Simulation summary

According to HISS, Ba2H2Se in I4/mmm, no. 139 (+1% biaxial strain in the (100) plane, other dimensions held) (remark: without LO-TO splitting) has a top zone-centre optical mode of 866 1/cm.

According to DFT (PBEsol), CdCu2S2Se2Si in Fmm2, no. 42 (at 2 GPa) (remark: without LO-TO splitting) has a top zone-centre optical mode of 472 1/cm.

At the DFT (PBEsol) level, As2EuMg2 in P-3m1, no. 164 (-1.5% biaxial strain in the (0001) plane) (remark: without LO-TO splitting) shows a top zone-centre optical mode of 286 1/cm.

At the DFT (PBEsol) level, Co4Al3Ge in P4/mmm (-2% biaxial strain in the (001) plane) (remark: without LO-TO splitting) shows a top zone-centre optical mode of 403 1/cm.

At the CHGNet 0.3.0 (machine-learned potential) level, Cl5F3Pd2 in Cm, no. 8 (-3.6% biaxial strain in the (001) plane) (remark: without LO-TO splitting) shows a top zone-centre optical mode of 478 1/cm.

At the DFT (PBEsol) level, Hf2HgPt2Zn in C2/m, no. 12 (-0.8% biaxial strain in the (001) plane) (remark: without LO-TO splitting) shows a top zone-centre optical mode of 202 1/cm.

At the DFT (PBEsol) level, monoclinic O3W in P2_1/c, no. 14 (+3% uniaxial strain along [010]) (remark: doubtful: the cells may differ in a second way, such as a distortion that only some of them made, so their differences needn't come from the stated change; without LO-TO splitting) shows a top zone-centre optical mode of 1065 1/cm.

According to DFT (r2SCAN), Al2In4NSb5 in Pm, no. 6 (remark: without LO-TO splitting) has a top zone-centre optical mode of 480 1/cm.

According to DFT (PBEsol), MgTiF6 in Fm-3m (remark: without LO-TO splitting) has a top zone-centre optical mode of 666 1/cm.

According to DFT (r2SCAN), Ba2O4Ta in I4/mmm, no. 139 (at 6 GPa) (remark: without LO-TO splitting) has a top zone-centre optical mode of 595 1/cm.

According to SevenNet-0+D3(BJ) (machine-learned potential), CaHfO5Si in C2/c, no. 15 (remark: without LO-TO splitting) has a top zone-centre optical mode of 949 1/cm.

According to r²SCAN+D3(BJ), CS14 in R-3m, no. 166 (at 3 GPa) (remark: without LO-TO splitting) has a top zone-centre optical mode of 1552 1/cm.

At the DFT (r2SCAN) level, O5SSc2Sr3 in P4/mmm, no. 123 (remark: without LO-TO splitting) shows a top zone-centre optical mode of 742 1/cm.

According to DFT (PBEsol), delta-Al3Pd2 in P-3m1, no. 164 (+1% biaxial strain in the (11-20) plane) (remark: without LO-TO splitting) has a top zone-centre optical mode of 327 1/cm.

At the rVV10 level, S5SeTaZr2 in P3m1, no. 156 (remark: without LO-TO splitting) shows a top zone-centre optical mode of 367 1/cm.

At the rVV10 level, ZrHfS3Te in P3m1 (+1% biaxial strain in the (0001) plane, other dimensions held) (remark: without LO-TO splitting) shows a top zone-centre optical mode of 303 1/cm.

According to DFT (r2SCAN), fluorite-type Al2Pt in Fm-3m, no. 225 (+2.25% shear strain between [001] and [110]) (remark: without LO-TO splitting) has a top zone-centre optical mode of 298 1/cm.

At the PET-OMat-S (machine-learned potential) level, Bi2CdSi in I-42d, no. 122 (-1% uniaxial strain along [100]) (remark: without LO-TO splitting) shows a top zone-centre optical mode of 281 1/cm.

At the PET-OMat-S (machine-learned potential) level, AgNb5 in P4/mmm, no. 123 (on the lattice of Nb5Cu) (remark: without LO-TO splitting) shows a top zone-centre optical mode of 238 1/cm.

According to DFT (PBEsol), CdGaSn2 in P4/mmm, no. 123 (remark: without LO-TO splitting) has a top zone-centre optical mode of 127 1/cm.

According to DFT (PBEsol), VW3 in P4/mmm, no. 123 (remark: without LO-TO splitting) has a top zone-centre optical mode of 294 1/cm.

According to DFT (r2SCAN), Al9Nb2Ti in Fmmm, no. 69 (at 2.5 GPa) (remark: without LO-TO splitting) has a top zone-centre optical mode of 396 1/cm.

According to DFT (r2SCAN), CrMo3Ru2 in R-3m, no. 166 (+2.4% biaxial strain in the (11-20) plane) (remark: without LO-TO splitting) has a top zone-centre optical mode of 367 1/cm.

According to DFT (r2SCAN), Co2VZn in P4/mmm, no. 123 (+1.5% shear strain between [110] and [001]) (remark: without LO-TO splitting) has a top zone-centre optical mode of 295 1/cm.

According to hybrid DFT (HSE06), AuMoZr2 in Fm-3m, no. 225 (remark: without LO-TO splitting) has a top zone-centre optical mode of 191 1/cm.

At the DFT (r2SCAN) level, Ag2B2TeS2Se in C2 (+2.4% biaxial strain in the (001) plane) (remark: without LO-TO splitting) shows a top zone-centre optical mode of 635 1/cm.

At the hybrid DFT (HSE06) level, Ba5Te3SSe in Cm (+3.6% shear strain between [001] and [010]) (remark: without LO-TO splitting) shows a top zone-centre optical mode of 174 1/cm.

According to DFT (PBEsol), Au2LaPd3 in P6/mmm, no. 191 (remark: without LO-TO splitting) has a top zone-centre optical mode of 246 1/cm.

At the DFT (r2SCAN) level, AgAuCo2Si4Sr2 in C222, no. 21 (remark: without LO-TO splitting) shows a top zone-centre optical mode of 344 1/cm.

According to DFT (PBEsol), HfZrNiSi3 in Amm2 (remark: without LO-TO splitting) has a top zone-centre optical mode of 378 1/cm.

At the MACE-MPA-0 (machine-learned potential) level, InY2Zn in P4/mmm, no. 123 (+1.2% uniaxial strain along [001]) (remark: without LO-TO splitting) shows a top zone-centre optical mode of 134 1/cm.

At the optB88-vdW level, tetradymite-type Sb2SeTe2 in R-3m, no. 166 (remark: without LO-TO splitting) shows a top zone-centre optical mode of 173 1/cm. Experiment gives it a highest zone-centre phonon of 168 cm⁻¹ (rhombohedral tetradymite-type, 300 K, polarised micro-Raman).